A (100) film of ZrRu2Si2 (about 8 Å thick (on the ordered crystal's own axes)) was studied in HSE06, where its calculated VBM–CBM gap equals 0.00 eV. Within MACE-MPA-0 (machine-learned potential), BaSr4O5 (C2/m) is found to have a VRH shear modulus G of 50.83 GPa, a Young's modulus E in the Hill approximation of 125.9 GPa, a Poisson's ratio ν_H in the Hill approximation of 0.239, a longitudinal wave speed c_L in a polycrystal of 5.377 km/s, a polycrystalline transverse sound velocity of 3.149 km/s and a θ_D^el of 393.8 K. Within rVV10, a Pb atom occupying a Sb lattice site (3-fold site) in YSb4Te7 (P-3m1) (1 of 12 replaced) is found to have a substitutional energy of -1.18 eV. Within r2SCAN, the neutral Pt vacancy (site 3 of 3) in Sr2Pt4PdGa3 (P-4m2) (periodic cell with 30 atoms) is found to have a N(E) within ~0.4 eV of E_F of 0.416 states/eV per atom. Within PBEsol, TiSiC2 (P-4m2) is found to have a VRH shear modulus G of 72.15 GPa, a Young's modulus E in the Hill approximation of 192.4 GPa, a stiffness matrix element C11 of 365.8 GPa, a stiffness matrix element C12 of 59.39 GPa and a stiffness matrix element C13 of 143.1 GPa. Within r2SCAN, Hf substituting for Lu in Lu4NiGa12 (Im-3m) (1 in 8) is found to have a cell parameter a of 8.367 angstrom, an average of the 12 shortest interatomic distances from the doping site of 2.941 angstrom and a relative variation of the volume per atom of -0.831 %. rutile magnesium difluoride (P4_2/mnm) was studied in r2SCAN, where its calculated largest E_g near the Fermi energy equals 8.070 eV and its calculated HOMO-LUMO gap equals 8.070 eV. In the lab, MgF2 (P42/mnm) shows a band gap of 12.4 eV (reflectance). A (101) slab of Sc5Au4In (P4/mmm) (film thickness 13.2 Å) was studied in HSE06, where its electron work function equals 3.65 eV. An Ag atom occupying a Fe lattice site (next to 8 Fe) in triiron aluminide (Fm-3m) (1 of 24 replaced) was studied in MACE-MPA-0 (machine-learned potential), where its substitutional energy equals 1.87 eV. Within PET-OMat-S (machine-learned potential), the neutral Se vacancy (site 2 of 4) in TaNb2WSe8 (Imm2) (pure-element reservoirs, 24-atom supercell) (remark: doubtful: it includes the strain energy of another functional's geometry) is found to have a formation energy of 2.43 eV. A neutral Ca-on-Fe antisite in Ba3CaFe2O9 (P-3m1) (30-atom cell) was studied in r2SCAN, where its average outward displacement of the defect's nearest neighbors equals 0.279 angstrom and its maximum atomic displacement in the host lattice equals 0.311 angstrom. Within r2SCAN+SOC, a Si atom occupying a Sb lattice site (site 3 of 3) in In6AsSb5 (P-1) (1 of 10 replaced) (remark: doubtful: it includes the strain energy of another functional's geometry) is found to have a substitutional energy of 1.12 eV. Within r2SCAN+rVV10, the neutral Hg vacancy in HgMnO3 (R-3) (periodic cell with 40 atoms) is found to have a total spin moment per cell of 1.992 Bohr magnetons and a maximum atom-resolved spin moment of 2.608 Bohr magnetons. A Bi atom occupying a Sn lattice site in a sheet of Sn2GeS2Se4 (25% Bi substitution) was studied in PBEsol+D3(BJ) (remark: doubtful), where its total spin moment per cell equals 0.313 Bohr magnetons and its maximum atom-resolved spin moment equals 0.051 Bohr magnetons. La2AsSe (I4_1/amd) was studied in r2SCAN, where its N(E) within ~0.2 eV of E_F equals 0.399 states/eV per atom. V4Cr (R-3m) was studied in HSE06 (remark: doubtful: it includes the strain energy of another functional's geometry), where its ΔH_f equals 0.16 eV atom⁻¹. Pt substituting for Ge in NbGe2 (P3212) (1 in 18) was studied in HSE06, where its substitutional energy equals 0.15 eV. A (001) slab of TaNbN (P2_1/m) (film thickness 10.8 Å) was studied in r2SCAN, where its E_surf equals 3.06 J/m². Nb4CuSi (P4/mcc) was studied in r2SCAN, where its cell parameter a equals 6.216 angstrom and its unit-cell parameter c equals 5.019 angstrom. Within HSE06, the neutral Se vacancy (next to 2 V) in CsVSe3 (C222_1) (pure-element reservoirs, 40-atom supercell) (remark: doubtful: it includes the strain energy of another functional's geometry) is found to have a formation energy of -0.78 eV. Within HSE06, the (110) surface of Ac2Cu2O5 (C2/m) (7.8 Å film) is found to have a calculated lowest direct bandgap of 1.964 eV. The neutral Ga vacancy in PdGaO2 (P6_3/mmc) (pure-element reservoirs, 32-atom supercell) was studied in PBEsol, where its formation energy equals 6.32 eV. Within HSE12s, RhNi3Ag2 (P1) (remark: doubtful: the cells may differ in a second way, such as a distortion that only some of them made, so their differences needn't come from the stated change) is found to have a total magnetic moment per atom of 0.64 μ_B/atom. The (010) surface of Hf2N2O (P21/m) (3.4 Å film) was studied in HSE06, where its calculated VBM–CBM gap equals 3.30 eV. B substituting for Ge (site 1 of 2) in GeS2 (Fdd2) (1 in 12) was studied in ωB97X, where its total spin moment per cell equals 1 Bohr magnetons and its maximum atom-resolved spin moment equals 0.330 Bohr magnetons. Within r2SCAN-L, a neutral Y vacancy (next to 3 As, 1 Ge and 2 S) in Y8GeAs4S3 (R-3m) (32-atom cell, from the pure elements) (remark: doubtful: it includes the strain energy of another functional's geometry) is found to have a formation energy of 4.00 eV. Within PBEsol, a (100) film of YHfSb (about 8 Å thick (on the ordered crystal's own axes), with Gd for the outermost Y) is found to have an electron work function of 3.51 eV. Within HSE06, Li substituting for Ag in La2NiAgZn (P21/m) (12.5% Li) is found to have a N(E) within ~0.4 eV of E_F of 0.618 states/eV per atom. Within r2SCAN, a Rh atom occupying a Zn lattice site (site 2 of 3) in 6H-zinc monosulfide (1 of 18 replaced) is found to have a total spin moment per cell of 3 Bohr magnetons and a maximum atom-resolved spin moment of 1.802 Bohr magnetons. Within PBEsol, the neutral Sr vacancy in Sr2AlBiO6 (I4/m) (periodic cell with 30 atoms) (remark: doubtful: the moment doesn't fit the electron count, so bands are partly filled on this k-mesh) is found to have a total spin moment per cell of 1.658 Bohr magnetons and a maximum atom-resolved spin moment of 0.135 Bohr magnetons. Within HSE06, neutral Sc on the Sb site in Sc4CoSb (C2/c) (periodic cell with 24 atoms) is found to have a calculated HOMO-LUMO gap of 0.081 eV. TlMnCl3 (Pnma) was studied in HSE06, where its calculated VBM–CBM gap equals 3.64 eV.